Calculated properties

formula	symmetry	system	experiment	theory	result
triclinic Zn3STe2	P1, no. 1	-	-	r2SCAN	average electron effective mass 0.12 m0
RbReO4	I41/a	+1% biaxial strain in the (100) plane	-	PET-MAD-S 1.6 (machine-learned potential)	E_strain 0.301 meV per atom; average of the two in-plane principal stresses (tension taken as positive) 0.274 GPa
tetragonal CaYFe2O5 (calcium yttrium iron oxide)	P4/mmm, no. 123	-	-	OFR2	near-Fermi-level density of states (DOS, window half-width ≈ 0.2 eV) 0.391 states/eV per atom; spin polarisation of the electronic states near the Fermi level -46.77 %; max. atomic spin moment ms 3.269 μ_B
Sc4RhCo2Hg	R-3m	-	-	HSE12	theoretical band gap 0.0 eV
tetragonal YGa2 intermetallic	I41/amd, no. 141	-	YGa2 (C32, P6/mmm): band gap = 0 eV (a metal, no gap)	GAM	theoretical band gap 0.0 eV
cubic TaNbWMo intermetallic	F-43m, no. 216	-	-	MS2	formation energy -0.1 eV atom⁻¹
tetragonal TaPd7 intermetallic	I4/mmm, no. 139	under biaxial strain of +1.5% in the (110) plane	-	r2SCAN	lattice strain Δd/d0 of the (110) planes -1.146 %
tetragonal Ni3Mg intermetallic	I4/mmm, no. 139	-	-	PBEsol+DMFT	largest local d moment surviving at long times in the paramagnet 0.268 μ_B; largest equal-time local magnetic moment of any d shell 0.982 μ_B; QP mass enhancement 1.996
cubic Laves phase GdAl2	-	-	a = 7.903 Å (MgCu2 type (C15), X-ray diffraction), density = 5.689 g/cm³ (X-ray density)	PBEsol	unit-cell edge length a 7.832 Å; theoretical density 5.841 g/cm^3; average nearest-neighbor distance ⟨dNN⟩ 2.928 Å
W2MoTiTe8	P3m1	-	-	LDA	near-Fermi-level density of states (DOS, window half-width ≈ 0.4 eV) 0.273 states/eV per atom
orthorhombic GdCoSn2 intermetallic	Cmmm, no. 65	-	-	MACE-MPA-0 (machine-learned potential)	formation energy -0.4 eV atom⁻¹
tetragonal IrRu8 intermetallic	I4/mmm, no. 139	-	-	LDA	near-Fermi-level density of states (DOS, window half-width ≈ 0.2 eV) 1.053 states/eV per atom
rhombohedral Hg2Zn5S7 (mercury zinc sulfide)	R3m, no. 160	-	-	HISS	theoretical lowest direct band-gap energy E_dir 1.829 eV; hole effective mass mh* harmonically averaged over directions 0.542 m0
orthorhombic Fe2Co3Pt2Ni intermetallic	Pmm2, no. 25	-	-	MACE-MPA-0 (machine-learned potential)	softest optical mode frequency at q = 0 (negative if unstable) -70.46 cm^-1
alpha-Sn	Fd-3m	-	volume = 34.19 Å³/atom (diffraction)	OFR2	cell volume per atom 34 A^3/atom
trigonal Cr2BiTe6 (chromium bismuth telluride)	P-31m, no. 162	-	-	LDA	cell volume per atom 26 A^3/atom